When Cd2Pb2SeTe3 [Amm2] is calculated with r2SCAN+rVV10, the onset of strong absorption (10 per μm) is 1.940 eV, the reflectance at 589 nm is 34.35 %, the refractive index at 589 nm is 3.634, the extinction coefficient at 589 nm is 0.817, the refractive index at 193 nm is 1.163 and the extinction coefficient at 193 nm is 1.664.
When CsCl-type RhIn is calculated with PBEsol+DMFT, the largest lasting moment of a d shell in the paramagnet is 0.088 μB, the largest instantaneous moment of a d shell is 1.143 μB and the mass enhancement of the quasiparticles is 1.147.
When rhombohedral CdSnCl6 [R-3] is calculated with HSE06 hybrid DFT, the theoretical smallest direct gap is 3.311 eV and the median energy of the optical transitions is 9.474 eV.
We ran HSE06 hybrid DFT on Ti3Zr3VBi2 [P-62m] and found that its formation energy is -0.30 eV per atom.
When rhombohedral SnGeSc4Se8 [R3m] is calculated with AM05, the theoretical smallest direct gap is 0.885 eV.
We ran GGA-PBEsol on SrCaPb2S4 [Imma] (remark: doubtful) and found that its electron effective mass is 0.32 electron masses.
When hexagonal MoCo7 [P-6m2] is calculated with DFT-LDA, the elastic constant C13 is 168.1 GPa, the elastic constant C33 is 538.7 GPa, the elastic constant C44 is 123.1 GPa, the largest spin moment on one atom is 1.433 μB, the magnetocrystalline anisotropy (positive for an easy axis) is -0.001 meV/atom and the magnetocrystalline anisotropy per volume (positive for an easy axis) is -0.016 MJ/m³.
When monoclinic Ag4Fe2Sn2Se7S [Pm] is calculated with DFT-LDA, the theoretical band gap is 0.00 eV.
When MnCrB8 [P2/m] is calculated with SCAN, the magnetic moment is 0.08 μB per atom.
We ran DFT-LDA on TaTi3Bi2P2 [P3m1] and found that its elastic constant C33 is 198.4 GPa, its elastic constant C44 is 116.0 GPa, its Poisson's ratio (Hill average) is 0.255, its longitudinal speed of sound in a polycrystal is 4.986 km/s, its transverse speed of sound in a polycrystal is 2.859 km/s and its elastic Debye temperature is 361.0 K.
When cubic ZrMnRhGe [F-43m] is calculated with r2SCAN meta-GGA, the formation energy is -0.42 eV per atom.
We ran EAM (force field) on Fe7Ni2 [P-3m1] and found that its volume is 11.7 Å³ per atom.
When RbCl2 [I4/mmm] is calculated with r2SCAN meta-GGA, the electron effective mass is 1.50 electron masses.
When tetragonal Y2CuZn4Ga3 [P-4m2] is calculated with OFR2 (remark: doubtful: it includes the strain energy of another functional's geometry), the formation energy is -0.44 eV per atom.
We ran PET-MAD-S 1.6+D3(BJ) (machine-learned potential) on C13H10N4O5 [C2] (-1.5% biaxial strain in the (010) plane) and found that its volume is 9.5 Å³ per atom. Experiment gives unstrained C13H10N4O5 (C2) a volume of 9.89 Å³/atom (120 K, diffraction).
When Hf3S4SeTe [P3m1] is calculated with r2SCAN+D3(BJ), the lattice constant a is 3.683 Å, the lattice constant c is 18.32 Å, the density is 6.717 g/cm³, the mean distance to the nearest neighbour is 2.600 Å, the shortest distance from Te to its first shell of neighbours is 2.858 Å and the longest distance from Te to its first shell of neighbours is 2.858 Å.